At the DFT-r2SCAN level, TaNi2Si2 (space group I4/mmm) shows a lattice constant a of 3.575 angstrom, a lattice constant c of 9.895 angstrom, a ρ of 9.307 g/cm³ and a mean distance to the closest neighbouring atom of 2.338 angstrom.

At the MS-B86bl level, intermetallic WMo (space group Fd-3m) (remark: doubtful) shows a mean density of states in a window of roughly ±0.2 eV centred on EF of 0.499 states/eV per atom and a Fermi-surface average of vF of 5.209 10⁵ m/s.

At the DFT-HSE06 level, CdHg2BeTe4 (space group I-4) shows a volume of 31.5 Å³/atom.

According to PET-OMAD-S (machine-learned potential), CdMgSTe3Zn2 (space group Cm) has a S-wave velocity of the polycrystalline material of 1.879 km s⁻¹ and a θD^el of 206.2 K.

At the DFT-HSE06 level, the tin platinum oxide SnPtO4 (space group I4_1md) shows a lowest optical phonon frequency at Γ (imaginary shown as negative) of 90.37 cm-1.

According to DFT-PBEsol, Be2GeP4Sn (space group I-4) (remark: without LO-TO splitting) has a highest phonon wavenumber at q = 0 (without LO–TO splitting) of 616 cm-1.

According to DFT-HSE06, intermetallic WRuIrCo (space group Pmmm) has a B0 of 352 GPa.

According to DFT-r2SCAN, MgAg2Al2 (space group C2/m) (+3.6% biaxial strain in the (001) plane, other dimensions held) (remark: without LO-TO splitting) has a highest phonon wavenumber at q = 0 (without LO–TO splitting) of 284 cm-1.

According to MACE-MPA-0+D3(BJ) (machine-learned potential), InGa7Se6S2 (space group P3m1) (+1% uniaxial strain along [11-20]) has a volume of 24.7 Å³/atom.

According to PET-OMat-S (machine-learned potential), intermetallic Zr3ScAg4Ga4 (space group C2/m) has a S-wave velocity of the polycrystalline material of 2.314 km s⁻¹ and a θD^el of 290.9 K.

At the DFT-r2SCAN level, Au (space group Fm-3m) ((111) biaxial strain, ε∥ = +3%, ε⊥ = 0) shows a computed VBM–CBM gap of 0.00 eV. In experiments on unstrained Au (Fm-3m), the band gap is 0 eV (a metal, no gap).

According to DFT (LDA), CuAlS2 (space group P-4m2) has a volume of 17.6 Å³/atom. Experiment gives CuAlS2 (I-42d) a volume of 18.57 Å³/atom (diffraction).

According to DFT-PBEsol, NbO-type NW has a B0 of 375 GPa. Experiment gives NW (P-6m2) a bulk modulus of 342 GPa (powder, hydrostatic volume compression).

At the r²SCAN+D4 level, RbKAuBi (space group P21/m) (remark: doubtful) shows a hole effective mass (harmonic mean over directions) of 1.669 m₀.

At the DFT-PBEsol level, PtFe2Pd (space group P4/mmm) shows a volume of 13.3 Å³/atom.

At the WC level, the lithium iridium selenide LiIrSe2 (space group R-3m) shows a volume of 18.3 Å³/atom.

According to DFT-PBEsol, the cobalt telluride CoTe5 (space group P2/m) (at 2 GPa) has a mean density of states in a window of roughly ±0.2 eV centred on EF of 0.589 states/eV per atom.

At the HSEsol level, the sodium lithium cadmium oxide NaLiCdO2 (space group C2/m) shows a lowest optical phonon frequency at Γ (imaginary shown as negative) of 52.20 cm-1.

At the MACE-MPA-0 (machine-learned potential) level, CsNa2RbSSe (space group Imm2) (remark: without LO-TO splitting) shows a highest phonon wavenumber at q = 0 (without LO–TO splitting) of 206 cm-1.

According to HISS, CuGeSbTe (space group R3m) (+1.2% shear strain between [0001] and [11-20]) has a computed VBM–CBM gap of 0.00 eV.

At the r²SCANh level, the lead cadmium telluride PbCd3Te4 (space group Cm) shows a computed direct gap Eg,dir of 1.997 eV.

According to HSE12, PtCuAl (space group P-3m1) has a mean density of states in a window of roughly ±0.2 eV centred on EF of 0.243 states/eV per atom.

According to DFT-r2SCAN, the calcium lutetium aluminum oxide CaLu2AlO (space group P4/mmm) (keeping the CaY2AlO lattice) has a ρ0 × λ (∥ c) of 19.61 10⁻¹⁶ Ω m².

At the PET-OMat-S (machine-learned potential) level, intermetallic W2IrNi (space group Pmmm) (remark: without LO-TO splitting) shows a highest phonon wavenumber at q = 0 (without LO–TO splitting) of 234 cm-1.